| formula | symmetry | measured | method | volume [Å³ per atom] |
|---|---|---|---|---|
| L21 Ni₂MnAl | - | - | DFT-r2SCAN | 12.0 |
| Ti2GaAl4Ge | C2/m | - | DFT-r2SCAN | 15.5 |
| TiVO4 | C2/m | - | r2SCAN+U | 11.7 |
| BaThS₃ | Pnma | - | DFT-r2SCAN | 30.0 |
| YB₃O₆ | P1 | - | DFT-r2SCAN | 11.5 |
| TiO₂ | C2/m | TiO2 (P42/mnm): volume 10.41 Å³/atom (diffraction) | DFT-r2SCAN | 11.7 |
| CaPt | P6₃/mmc | - | DFT-r2SCAN | 24.1 |
| full-Heusler Ir₂MnAl | - | - | DFT-r2SCAN | 13.7 |
| LuHf₂Ta₄N₈ | P2/m | - | DFT-r2SCAN | 11.6 |
| Rb₃CaIO₆ | R3̄c | - | DFT-r2SCAN | 18.3 |
| BiSnNb₂S₄ | R3̄m | - | r2SCAN+rVV10 | 21.3 |
| Rb₃₁BaLaTi₇O₃₂ | P1 | - | r2SCANh | 21.8 |
| TlInS₂ | R3̄m | volume 23.39 Å³/atom (diffraction) | DFT-r2SCAN | 24.2 |
| CsScO₂ | P6₃/mmc | - | r2SCAN+rVV10 | 15.9 |
| ScRhMo2O8 | Immm | - | r2SCAN+U | 11.2 |
| CsSc₁₆Te₂₀ | P6̄m2 | - | DFT-PBEsol | 30.8 |
| RhCuZn₂Sb₂ | I4̄2d | - | r2SCAN+rVV10 | 18.3 |
| Be2GeSiAs4 | Cc | - | r2SCAN+rVV10 | 19.2 |
| RhPtSb₂ | P3̄m1 | - | OFR2 | 19.7 |
| Mg₉Zn₈Mn₈O₂₅ | I4/mmm | - | DFT-r2SCAN | 9.9 |
| TaNCl2 | C2/m | - | r2SCAN+rVV10 | 23.4 |
| NaTeOF₅ | P1 | - | DFT-r2SCAN | 15.0 |
| Bi₂O₃ | P4₂/n | Bi2O3 (P-421c): volume 16.88 Å³/atom (diffraction) | DFT-r2SCAN | 17.1 |
| VW2O6 | P42/mnm | - | DFT-r2SCAN | 10.8 |
| Ag3Al5S9 | Cc | - | r2SCAN+rVV10 | 21.2 |
| HfIn₂SiTe | P4/nmm | - | r2SCAN+rVV10 | 23.0 |
| Lu₆Ta₃C₈ | P3̄1m | - | DFT-r2SCAN | 13.9 |
| CaYNiTaO6 | P21 | - | r2SCAN+U | 11.7 |
| MgNiZrTi₃O₁₀ | P2/m | - | DFT-HSE06 | 11.8 |
| NiAlP | F4̄3m | - | DFT-r2SCAN | 13.3 |
| ZnBe₂Te₃ | P6₁ | - | r2SCAN+rVV10 | 24.2 |
| HfNiAs | R3m | - | DFT-r2SCAN | 15.6 |